Formula; experiment; Theory; Volume [Å³ per atom]
hexagonal dipalladium silicide; volume 13.94 Å³/atom (diffraction); r²SCAN; 14.2